Simulation summary

formula, symmetry, case, functional, remark, result, experiment
Ba2ScTaO6, P4/mmm, "chlorine incorporated on the oxygen sublattice (Cl(O)) (next to 1 Ta), on 1 of 24 sublattice sites", PBE, -, substitution energy 3.45 eV, -
ordered AlP0.75As0.25 (010) surface, Cm, slab thickness = 7.8 Å, PBE, -, ionization energy 5.66 eV, -
TiCuAl, P3m1, "(11-20) surface, 6.9 Å film", rev-vdW-DF2, doubtful: it includes the strain energy of another functional's geometry, surface energy 1.59 J/m2, -
HfTi3Si3Ge, Pm, "Ta substituting for Ti (site 3 of 3), 1 in 12", PBE, -, substitution energy 0.66 eV, -
CsScF4 (100) surface, I-4m2, slab thickness = 16.2 Å, optB88-vdW, -, computed band gap 5.49 eV, -
Cd8Zn4SeS7Te4, P1, -, r2SCAN, doubtful, hole mass (harmonic mean over directions) 0.365 m_e, -
rock-salt MgS (001) surface, -, slab thickness = 15.5 Å, SCAN, -, surface energy 0.51 J/m2, -
GaAlO3 (11-20) surface, R3m, slab thickness = 10.8 Å, PBEsol, -, surface energy 1.53 J/m2, -
ordered Zr0.5Ti0.5Si (100) surface, Pmn21, slab thickness = 5.6 Å, LDA, -, work function 4.13 eV, -
PtSSe, P3m1, "bismuth incorporated on the selenium sublattice (Bi(Se)) (site 2 of 5), 20% Bi-doped", rVV10, -, density of states within about 0.4 eV of the Fermi level 0.264 states/eV per atom, -
ordered SrZr0.5Ti0.5O3, Fm-3m, -, r2SCAN, -, formation energy -3.50 eV/atom, -
CuScAsCl, R3m, "freestanding sheet, 1 layer thick", PBE+D3(BJ), -, formation energy -0.60 eV/atom, -
KRb3NiHgO4, Amm2, -, PBE, doubtful, hole mass (harmonic mean over directions) 3.235 m_e, -
Sn2SO3, R-3m, -, MACE-MPA-0 (machine-learned potential), -, volume 17.1 Å³/atom, -
BaCdSbF (100) surface, P4/nmm, slab thickness = 4.6 Å, PET-OMat-S (machine-learned potential), -, surface energy 0.40 J/m2, -
LiPd4AgAl2, R-3m, "cadmium incorporated on the aluminum sublattice (Cd(Al)), 25% Cd-doped", PBEsol, doubtful, lattice constant c 21.36 Å, -
Ti2AsPCl2, Pm, "freestanding sheet, layer count 2", PBE+D3(BJ), -, mean distance to the nearest neighbour 2.451 Å; height between the outermost atoms 9.002 Å; mean spacing of the layers 5.901 Å, -
cubic ZnS (110) surface, -, slab thickness = 7.6 Å, LDA, doubtful: it includes the strain energy of another functional's geometry, surface energy 0.63 J/m2, -
TiTaSi4, F222, "neutral vacant titanium site (Va(Ti)), 48-atom simulation cell", PBEsol, -, density of states within about 0.4 eV of the Fermi level 0.295 states/eV per atom, -
SnPbZrTiO6, R3m, -, PBEsol, -, bulk modulus 131 GPa, -
FeB, -, "slab model of the (010) surface, approximately 7 Å thick", r2SCAN, -, density of states within about 0.2 eV of the Fermi level 0.509 states/eV per atom; spin polarisation near the Fermi level -54.84 %; largest spin moment on one atom 2.177 μB, -
ordered Mg0.5Cd0.5S, P3m1, "phosphorus incorporated on the sulfur sublattice (P(S)) (next to 3 Cd and 1 Mg), on 1 of 18 sublattice sites", r2SCAN, -, net spin moment of the cell 1 μB; largest spin moment on one atom 0.299 μB, -
ordered In0.5Ga0.5Bi (11-20) surface, P3m1, slab thickness = 4.6 Å, PBE, doubtful: it includes the strain energy of another functional's geometry, surface energy 0.22 J/m2, -
wurtzite MgSe, -, -, r²SCAN+D3(BJ), doubtful: it includes the strain energy of another functional's geometry, formation energy -1.47 eV/atom, "MgSe (Fm-3m): formation enthalpy -293 kJ/mol (powder, tabulated experimental enthalpy)"
CaZnO2 (11-20) surface, R-3m, slab thickness = 8.0 Å, PBEsol, -, surface energy 1.33 J/m2, -
Ir2Pd3 (001) surface, Immm, slab thickness = 6.8 Å, PBE, -, density of states within about 0.2 eV of the Fermi level 1.609 states/eV per atom, -
In7Te10, R32, "neutral In vacancy (site 3 of 3), 34-atom cell, In-rich", PBEsol, -, formation energy 1.93 eV, -
ordered Cd0.5Hg0.5Cl2, C2/m, -, PBE+D3(BJ), -, mean spacing of the layers 5.835 Å, -
HfMoCN, P3m1, "neutral vacant hafnium site (Va(Hf)), 36-atom supercell, elemental reference states", r2SCAN, -, formation energy 2.54 eV, -
BaLa2ZrO6 (001) surface, P21/c, slab thickness = 12.0 Å, PBE, -, electron affinity 0.94 eV, -
RuNi, P4/mmm, -, PBEsol, doubtful: it includes the strain energy of another functional's geometry, formation energy 0.18 eV/atom, -
GeTe, -, "slab model of the (11-20) surface, ~10 Å thick, outermost Ge replaced by Pb", PBEsol, -, electron affinity 3.82 eV, -